formula; space group; functional; average volume per atom [Å3/atom]; experiment
Ti₄Fe₅CoGa₂; Amm2; SevenNet-0 (machine-learned potential); 13; -
Co₂Ni₃; Immm; MEAM (force field); 11; -
Nb₄V₂C₃N₃; C2/m; PET-OMat-S (machine-learned potential); 11; -
Zn₆As₂PBr₃; P1; PBEsol; 22; -
Pb6SSe2Te3; C2/m; PET-OMat-S (machine-learned potential); 32; -
Pb3SSe2; P-3m1; PBE; 29; -
Ta₃NbV₂N₆; P3; LDA; 10; -
MgZn₄S₃O₂; Imm2; PBEsol; 16; -
AgCuI₂; P2₁/m; PET-OMat-S+D3(BJ) (machine-learned potential); 27; -
Y₂In; P6₃/mmc; PBEsol; 27; volume 28.26 Å³/atom (diffraction)
OsRuAs4; P2/m; MACE-MPA-0 (machine-learned potential); 17; -
CsTlI₃; Pm-3m; MACE-MPA-0 (machine-learned potential); 50; -
elemental manganese (Mn); Fm-3m; MEAM (force field); 13; Mn (I-43m): volume 12.21 Å³/atom (298 K, diffraction)
Zn₄TiSiO₈; F-43m; PBEsol; 10; -
Cd3HgTe2S2; Cm; PBEsol; 29; -
CdZn₄Se₅; R3m; PET-OMAD-S (machine-learned potential); 23; -
hafnium(IV) carbide (HfC); P6₃/mmc; r²SCAN; 15; -
Ta3NbW2C6; P-62m; PBEsol; 11; -
TaNb; Pm-3m; PBE; 18; -
Fe₃Ge; Pm-3m; MACE-MPA-0 (machine-learned potential); 12; Fe3Ge (P63/mmc): volume 12.21 Å³/atom (diffraction)
In₂AsSb; P3m1; PBEsol; 31; -
LiNbO3-type zinc metagermanate; -; WC; 10; -
ZnHg₅Te₆; P1; rev-vdW-DF2; 31; -
SiSn; Imm2; PBE; 29; -
GeSiO₄; Cc; PBE; 19; -
Ru2GeSi; P21; PBEsol; 13; -
HfTiMo₂O₈; P2; PBE; 13; -
Cd2TeSe; Cm; Stillinger-Weber (force field); 31; -
RhNiPb4; I422; LDA; 21; -
Sr₂ZrSnO₆; Fm-3m; PBE; 14; -
In₂GaP₃; I-4m2; PBEsol; 24; -
4H-germanium; P6₃/mmc; PBEsol; 23; Ge (Fd-3m): volume 22.64 Å³/atom (298 K, diffraction)